Calculated properties

compound  space group  case  functional  remark  result  experimental value
MnPd14Ga  P4/mmm  neutral Pd vacancy (site 5 of 5), 32-atom cell  HSE12s  doubtful  net spin moment of the cell 16.12 μB  -
γ-TaNO  -  Ir_Ta (next to 3 N and 3 O), substitution level 1/12  HISS  -  calculated widest gap near the Fermi level 2.350 eV; calculated gap between filled and empty levels 2.350 eV; net spin moment of the cell 2 μB; largest spin moment on one atom 0.808 μB  undoped TaNO (C2/m): optical gap = 2.15 eV (roughly, at an unstated temperature)
Ga₃Al₃S₆TeSe₂  Cm  -  r²SCAN  -  volume 24 Å³/atom  -
In₂Ni₂Sr  C2/m  (001) facet, 9.6 Å thick  WC  -  work function 3.9 eV  -
Ni₃PtPdGeSi₃  Pm  -  WC  -  volume 13 Å³/atom  -
Al₅Cu  P4/mmm  -  SevenNet-0 (machine-learned potential)  -  energy of formation -0.1 eV/atom  -
Mg5Rh6Cu  Immm  (001) surface, 19.4 Å film  r2SCAN+SOC  -  work function 4.3 eV  -
Zr2Co2Sn  Cmmm  -  MACE-MPA-0 (machine-learned potential)  -  volume 18 Å³/atom  -
NbHf₄C₄N  R-3m  vanadium replacing hafnium (next to 6 C), substitution level 1/16  PBEsol  -  density of states within about 0.4 eV of the Fermi level 0.265 states/eV per atom  -
CoIrLa₆  R-3  Ni_Co, substitution level 1/4  HSE06  -  density of states within about 0.4 eV of the Fermi level 0.904 states/eV per atom  -
MgY2Au  -  (110) film, about 8 Å thick  PBEsol  -  lattice constant a 5.176 Å; lattice constant b 7.194 Å; mean distance to the nearest neighbour 3.038 Å; height between the outermost atoms 5.345 Å  -
ReW₃Se₇Te  Pm  P_Se (site 1 of 7), dopant: P, 14.3%  v2-sregTM  doubtful: the average over energy may be far from the value at the Fermi level itself, and can even change the other way  density of states within about 0.4 eV of the Fermi level 0.083 states/eV per atom  -
Bi₄AuPd  P2₁/c  (001) facet, 10.2 Å thick  vdW-DF2  -  density of states within about 0.2 eV of the Fermi level 0.476 states/eV per atom  -
SnGe3O8  C2  B substituting for Ge (site 2 of 2), 1 in 6  r2SCAN+D3(BJ)-ATM  -  calculated widest gap near the Fermi level 2.596 eV; calculated gap between filled and empty levels 0.885 eV  -
Co₂IrV₂  P4/mbm  -  r²SCAN  -  volume 12 Å³/atom  -
MnFePd2Ni4  P4/mmm  Cu substituting for Pd (next to 4 Fe and 8 Ni), under +0.5% of biaxial strain in the (001) plane, 25% Cu  r²SCAN  doubtful: the average over energy may be far from the value at the Fermi level itself, and can even change the other way  spin polarisation near the Fermi level -45.11 %  -